[SevenNet-0 (machine-learned potential)] La₃YAl₄O₁₂ in Im3̄m, No. 229: maximum phonon frequency at Γ (simulation cell) = 738.1 1/cm
[HSE03] ordered ZnS₀.₂₅Se₀.₂₅Te₀.₅ in Cm, No. 8: computed electronic band gap = 1.22 eV
[DFT (PBEsol)] TaSb2 in C2/m, (001) surface, 7.1 Å film: DOS within ~0.2 eV of EF = 0.674 states/eV per atom
[DFT (PBEsol)] ordered Zr₀.₂₅Ti₀.₇₅Si₂ in Amm2, No. 38, neutral titanium monovacancy (VTi) (site 2 of 2), relative to the pure elements, supercell of 36 atoms: defect formation energy = 2.89 eV
[PBE+D3(BJ)] SnPtS4 in C2/m: mean spacing of neighbouring layers = 5.407 Å
[DFT (PBE)] ZnCr₂S₄ in I4₁/amd, No. 141: lattice parameter along the a axis = 7.097 Å, lattice constant c = 10.03 Å [experimental value: a = 7.061, c = 9.971 Å (tetragonally distorted spinel, 9 K, synchrotron X-ray powder diffraction)]
[DFT (PBE)] rock-salt PbTe in Fm-3m: lattice parameter along the a axis = 6.554 Å [experimental value: a = 6.44 Å (300 K)]
[vdW-DF-C09] Al5In3P3As2Sb3 in Pm (remark: doubtful: it includes the strain energy of another functional's geometry): In₈P₃As₂Sb₃–Al₈P₃As₂Sb₃ mixing energy (Pm endmembers as reference) = 14.36 meV atom⁻¹
[PET-MAD-S 1.6 (machine-learned potential)] Mg₃Cu₅ (010) in Amm2, No. 38, 12.0-Å-thick slab: surface energy γ = 1.46 J/m2
[DFT (LDA)] graphite (C) in P63/mmc: average volume per atom = 8.6 Å^3/atom [experimental value: volume = 8.82 Å³/atom (diffraction)]
[DFT (PBE)] TaSi₃C₄ in P3m1, No. 156, neutral silicon monovacancy (VSi) (site 2 of 3), 32 atoms per supercell: DOS within ~0.4 eV of EF = 0.244 states/eV per atom
[DFT (PBEsol)] ZnSe2O5 in Pbcn, Cl substituting for O (site 1 of 3), 1 in 20: lattice parameter along the a axis = 6.779 Å, lattice constant b = 10.41 Å, lattice constant c = 6.301 Å, average nearest-neighbor distance at the 2-coordinate dopant site = 2.535 Å, change in cell volume per atom = 4.052 %